Task: estimate the HISS result for the (11-20) surface of CuSiAsS [R3m] (3.8 Å film).
Answer: ionization potential 6.10 eV

Task: estimate the DFT-PBEsol result for a (10-10)-oriented surface of Cd<sub>5</sub>ZnS<sub>2</sub>Se<sub>4</sub> [P31m, no. 157] (slab thickness = 18.9 Å).
Answer: ionization potential 5.75 eV

Task: estimate the DFT-HSE06 result for the (010) surface of KGa [Pnma] (8.9 Å film) (remark: doubtful: the k-points may have missed a band edge, or a crossing of bands).
Answer: ionization potential 2.40 eV

Task: estimate the HISS result for a (010)-oriented surface of calcium bismuth oxide (CaBiO<sub>3</sub>) [P2<sub>1</sub>/c, no. 14] (slab thickness = 9.0 Å).
Answer: ionization potential 6.39 eV

Task: estimate the DFT-r2SCAN result for the (010) surface of MgY2Te4 [C2/m] (6.4 Å film).
Answer: ionization potential 5.32 eV

Task: estimate the TASK result for the (010) surface of MgCd3SSe3 [Cm] (10.6 Å film).
Answer: ionization potential 6.23 eV

Q: What does DFT-r2SCAN give for a (001)-oriented surface of indium tin oxide (In<sub>2</sub>SnO<sub>5</sub>) [Cmcm, no. 63] (slab thickness = 10.5 Å)?
A: The ionization potential is 7.25 eV.

Q: What does DFT-HSE06 give for a (100)-oriented surface of scandium indium aluminum nitride (ScIn<sub>3</sub>AlN<sub>5</sub>) [Imm2, no. 44] (slab thickness = 6.9 Å)?
A: The ionization potential is 5.44 eV.

Q: What does DFT (LDA) give for the (100) surface of YAgS2 [C2] (16.6 Å film)?
A: The ionization potential is 6.16 eV.

Q: What does r2SCAN+D3(BJ)-ATM give for a (101)-oriented surface of Ba<sub>3</sub>In<sub>2</sub>O<sub>4</sub>S<sub>2</sub> [I4/mmm, no. 139] (slab thickness = 4.2 Å)?
A: The ionization potential is 5.02 eV.

Q: What does DFT-HSE06 give for a two-dimensional crystal of GeS [P3m1, no. 156] (1-layer) (remark: doubtful)?
A: The ionization potential is 7.14 eV.
Experiment gives GeS (orthorhombic (GeS-type, Pnma)) an ionisation energy of 5.7 eV (photoemission).

Task: estimate the HSE06+D3 result for a two-dimensional crystal of Sn<sub>3</sub>S<sub>5</sub>Se [P31m, no. 157] (1-layer) (remark: doubtful).
Answer: ionization potential 7.16 eV

Q: What does optB88-vdW give for a (001)-oriented surface of β-OsP<sub>4</sub> (slab thickness = 11.7 Å)?
A: The ionization potential is 5.18 eV.

Task: estimate the TASK result for a (11-20) surface slab of CdInPSe (about 8 Å thick, orientation given in the ordered crystal's axes, with antimony in place of the outermost phosphorus).
Answer: ionization potential 5.29 eV

Q: What does DFT-HSE06 give for the (11-20) surface of Y2CN2O2 [P-3m1] (5.5 Å film)?
A: The ionization potential is 5.06 eV.

Q: What does DFT-PBEsol give for a (100)-oriented surface of In<sub>2</sub>PSb [C2, no. 5] (slab thickness = 17.5 Å)?
A: The ionization potential is 4.75 eV.

Q: What does HSE06+D3(BJ) give for a two-dimensional crystal of Ge<sub>3</sub>As<sub>2</sub>P [C2/m, no. 12] (1-layer)?
A: The ionization potential is 5.87 eV.

Q: What does DFT-HSE06 give for the (110) surface of Ta2S3 [P21/m] (8.6 Å film) (remark: doubtful: this k-mesh is coarse for a metal)?
A: The ionization potential is 3.44 eV.

Task: estimate the HISS result for a (010)-oriented surface of cesium lithium antimonide (Cs<sub>2</sub>LiSb) [Cmcm, no. 63] (slab thickness = 13.1 Å).
Answer: ionization potential 2.73 eV

Q: What does DFT (LDA) give for a neutral S monovacancy (next to 1 Mo and 2 Nb) in a sheet of vanadium molybdenum niobium sulfide (VMoNbS<sub>6</sub>) (calculated in a cell of 27 atoms) (remark: doubtful)?
A: The ionization potential is 6.17 eV.

Task: estimate the PBEsol+D3(BJ) result for a (110)-oriented surface of NaPSe<sub>3</sub> [C2/m, no. 12] (slab thickness = 12.0 Å).
Answer: ionization potential 5.52 eV

Task: estimate the r2SCAN+D3(BJ)-ATM result for a (100)-oriented surface of Sr<sub>5</sub>S<sub>4</sub>Se [C2/m, no. 12] (slab thickness = 18.4 Å).
Answer: ionization potential 3.52 eV

Q: What does HSEsol give for a (001)-oriented surface of Bi<sub>2</sub>SSe<sub>2</sub> [Pnma, no. 62] (slab thickness = 11.2 Å)?
A: The ionization potential is 5.96 eV.

Q: What does HSE03 give for the (010) surface of Cd4ZnS3Se2 [Cm] (8.2 Å film)?
A: The ionization potential is 6.36 eV.

Q: What does DFT-PBEsol give for a (100)-oriented surface of lithium zirconium oxide (Li<sub>2</sub>ZrO<sub>3</sub>) [Cmmm, no. 65] (slab thickness = 10.5 Å)?
A: The ionization potential is 5.01 eV.

Q: What does DFT (LDA) give for a (110)-oriented surface of strontium vanadium oxide (SrV<sub>2</sub>O<sub>6</sub>) [C2/m, no. 12] (slab thickness = 10.0 Å) (remark: doubtful: this method may have relaxed the cell to another structure than the given one)?
A: The ionization potential is 6.70 eV.

Q: What does HISS+SOC give for a (110)-oriented surface of La<sub>2</sub>AsSb [P4/mmm, no. 123] (slab thickness = 12.6 Å) (remark: doubtful: this k-mesh is coarse for a metal)?
A: The ionization potential is 4.04 eV.

Q: What does LAK give for a (110)-oriented surface of MgHN [Ama2, no. 40] (slab thickness = 5.3 Å)?
A: The ionization potential is 4.70 eV.

Q: What does DFT-HSE06 give for a (100)-oriented surface of Ag<sub>2</sub>SbS<sub>3</sub> [Imm2, no. 44] (slab thickness = 9.2 Å)?
A: The ionization potential is 6.18 eV.

Q: What does DFT-r2SCAN give for a (100)-oriented surface of titanium telluride (Ti<sub>2</sub>Te<sub>3</sub>) [C2/m, no. 12] (slab thickness = 6.0 Å)?
A: The ionization potential is 4.55 eV.

Task: estimate the DFT-r2SCAN result for a (001)-oriented surface of Rb<sub>2</sub>MoO<sub>2</sub>S<sub>2</sub> [C2/c, no. 15] (slab thickness = 4.2 Å).
Answer: ionization potential 5.75 eV

Task: estimate the rev-vdW-DF2 result for a two-dimensional crystal of PtSSe [Cm, no. 8] (1-layer) (remark: doubtful).
Answer: ionization potential 6.51 eV